Computed values

PET-OMat-S (machine-learned potential) run on CoPt4Ni3Si8 (space group Pm), +1.6% uniaxial strain along [001] finished: cell volume per atom = 13.8 Å3/atom
GGA-PBE run on Ti3B2Si (space group P6_3/mmc, No. 194) finished: cell volume per atom = 13.2 Å3/atom
PET-OMat-S (machine-learned potential) run on cubic diamond (carbon), -1% biaxial strain in the (001) plane finished: cell volume per atom = 5.6 Å3/atom [measured: unstrained C (Fd-3m): volume = 5.67 Å³/atom (293 K, diffraction)]
PBE+D3(BJ) run on In3GaSe4 (space group P3m1, No. 156) finished: cell volume per atom = 28.2 Å3/atom
GGA-PBE run on Ag2CuGe (space group P3m1, No. 156), at 5 GPa finished: cell volume per atom = 15.8 Å3/atom
WC run on rutile (titania), +1.5% biaxial strain in the (001) plane finished: cell volume per atom = 10.6 Å3/atom [measured: unstrained TiO2 (P42/mnm): volume = 10.41 Å³/atom (diffraction)]
GGA-PBEsol run on GdScO3 (space group P3m1) finished: cell volume per atom = 12.4 Å3/atom [measured: GdScO3 (Pnma): volume = 12.47 Å³/atom (diffraction)]
r2SCAN meta-GGA run on InAlN2 (space group P3m1, No. 156) finished: cell volume per atom = 12.9 Å3/atom